First-principles data

With optB86b-vdW, we obtain for a (001)-oriented lead dioxide surface in C2/m, #12 (8.4 Å thick film) a computed smallest valence-to-conduction band gap at the same k-point of 0.490 eV.
Calculations on Cu₂SiTe₃ in Cc, #9 with HISS yield a computed smallest valence-to-conduction band gap at the same k-point of 1.305 eV.
With HSE12, we obtain for a 2D sheet of Ga₆Te₄SeS in Cm, #8 (N = 2 layers) a computed smallest valence-to-conduction band gap at the same k-point of 2.374 eV.
With HISS, we obtain for a (112̄0)-oriented GaRbPH surface in P3m1, #156 (5.9 Å thick film) a computed smallest valence-to-conduction band gap at the same k-point of 2.241 eV.
With DFT-HSE06, we obtain for a (100)-oriented AuCuCs₂I₆ surface in I4/mmm, #139 (16.1 Å thick film) a computed smallest valence-to-conduction band gap at the same k-point of 1.615 eV.
With sX-LDA, we obtain for the (100) surface of BeZn2SSe2 in Imm2 (7.6 Å film) a computed smallest valence-to-conduction band gap at the same k-point of 3.172 eV.
Calculations on the (010) surface of Ba2CaAg2S4 in C2/m (6.1 Å film) with DFT-HSE06 yield a computed smallest valence-to-conduction band gap at the same k-point of 0.543 eV.
Calculations on a (112̄0)-oriented Si₄CGe₃ surface in P3m1, #156 (9.2 Å thick film) with DFT-HSE06 yield a computed smallest valence-to-conduction band gap at the same k-point of 0.911 eV.
Calculations on a (001)-oriented GaInTe₃ surface in P2₁/c, #14 (11.0 Å thick film) with DFT-PBEsol yield a computed smallest valence-to-conduction band gap at the same k-point of 0.768 eV.
Calculations on a (010)-oriented BiScSe₃ surface in P2₁/m, #11 (3.9 Å thick film) with DFT-HSE06 yield a computed smallest valence-to-conduction band gap at the same k-point of 2.593 eV.
Calculations on a 2D sheet of cobalt(III) chloride in P3̄1m, #162 (1 ML) with HISS yield a computed smallest valence-to-conduction band gap at the same k-point of 4.161 eV.
With HISS+SOC, we obtain for the (110) surface of chalcopyrite GaAlAs2 in I-42d (14.0 Å film) a computed smallest valence-to-conduction band gap at the same k-point of 2.269 eV.
With DFT-HSE06, we obtain for the (010) surface of Al3P2Sb in Imm2 (12.1 Å film) a computed smallest valence-to-conduction band gap at the same k-point of 1.471 eV.
Calculations on a 2D sheet of CuP₂BiSe₆ in R3̄, #148 (N = 2 layers) with HSEsol yield a computed smallest valence-to-conduction band gap at the same k-point of 2.439 eV. As measured, bulk CuP2BiSe6 (P-31c) has a band gap of 1.2 eV (powder, 295 K, diffuse reflectance).
Calculations on orthorhombic potassium cyanide in Pmmn, #59 with DFT-PBEsol yield a computed smallest valence-to-conduction band gap at the same k-point of 5.298 eV.
Calculations on a (110)-oriented calcium pyroniobate surface in C2/m, #12 (10.9 Å thick film) with DFT-HSE06 yield a computed smallest valence-to-conduction band gap at the same k-point of 5.619 eV.
Calculations on silicon phosphide in R3̄m, #166 with GLLB-SC yield a computed smallest valence-to-conduction band gap at the same k-point of 2.727 eV. In experiments on SiP (Cmc21), the band gap is 1.71 eV.
Calculations on a (010)-oriented sodium peroxide surface in Immm, #71 (4.8 Å thick film) with HISS yield a computed smallest valence-to-conduction band gap at the same k-point of 3.833 eV.
With DFT-HSE06, we obtain for a (112̄0)-oriented BiInCsH surface in P3m1, #156 (9.5 Å thick film) a computed smallest valence-to-conduction band gap at the same k-point of 1.589 eV.
With HISS+SOC, we obtain for a slab cut parallel to the (010) plane of TlLi₂Cl₃ (around 8 Å in thickness, indices relative to the ordered structure's axes, outermost Tl exchanged for Rb) a computed smallest valence-to-conduction band gap at the same k-point of 5.511 eV.
With HISS, we obtain for the (010) surface of SrS3 in Aea2 (16.1 Å film) a computed smallest valence-to-conduction band gap at the same k-point of 2.741 eV.
Calculations on a 2D sheet of β-copper iodide in P3̄m1, #164 (1 ML) with rVV10 yield a computed smallest valence-to-conduction band gap at the same k-point of 1.859 eV. Measurements on bulk CuI (F-43m) find a band gap of 3.0 eV.
With HSE06@PBE, we obtain for the (11-20) surface of MgS2 in R-3m (3.9 Å film) a computed smallest valence-to-conduction band gap at the same k-point of 2.989 eV.
Calculations on the (0001) surface of alpha-Ga2O3 in R-3c (9.0 Å film) with r2SCAN+D3(BJ) yield a computed smallest valence-to-conduction band gap at the same k-point of 3.594 eV. In the lab, bulk Ga2O3 (α (corundum), R-3c) shows a smallest direct gap of 5.3 eV.